When As₂Se₃ (P3̄m1, trigonal) is calculated with HSE06+D3, the cell length a is 3.736 angstrom, the unit cell dimension c is 9.595 angstrom, the crystal density is 5.538 g/cm³, the average nearest-neighbor distance is 2.631 angstrom, the shortest Se–X distance (X in the first shell) is 2.596 angstrom and the longest center-to-vertex distance in the Se coordination polyhedron is 2.774 angstrom. When As2Se3 (amorphous, glass) is measured, the density is 4.64 g/cm³.
We ran SevenNet-l3i5 (machine-learned potential) on Ba2In2O5 (P4/mmm) and found that its cell volume per atom is 17.2 Å3/atom. Experimentally, Ba2In2O5 (Ima2) has a volume of 16.97 Å³/atom (diffraction).
We ran CHGNet 0.3.0 (machine-learned potential) on CSi₃ (Imm2, orthorhombic) ((001) biaxial strain, ε = -4.5%) (remark: without LO-TO splitting) and found that its maximum zone-center phonon frequency (no LO-TO splitting) is 777 cm-1.
We ran SevenNet-0+D3(BJ) (machine-learned potential) on Ga₄SSe₃ (P6₃mc, hexagonal) ((0001) biaxial strain, ε = -2.4%) (remark: without LO-TO splitting) and found that its maximum zone-center phonon frequency (no LO-TO splitting) is 313 cm-1. Experiment gives unstrained Ga4SSe3 (alloy, P-6m2) a highest zone-centre phonon of 324.9 cm⁻¹ (300 K, Raman scattering).
When AlNbO₄ (Pnc2, orthorhombic) (ε_[100] = +2.4%, uniaxial) is calculated with revPBE0, the cell volume per atom is 10.3 Å3/atom.
We ran r2SCAN on Cd₃Hg₂Te₅ (R3m, rhombohedral) and found that its computed E_g (direct) is 0.252 eV.
We ran HSE06 on Al₃AsGa₃P₅ (P3m1, trigonal) and found that its computed E_g (direct) is 2.320 eV.
We ran PBEsol on InN₂Sc (Cmmm, orthorhombic) and found that its Debye temperature (elastic) is 610.0 K.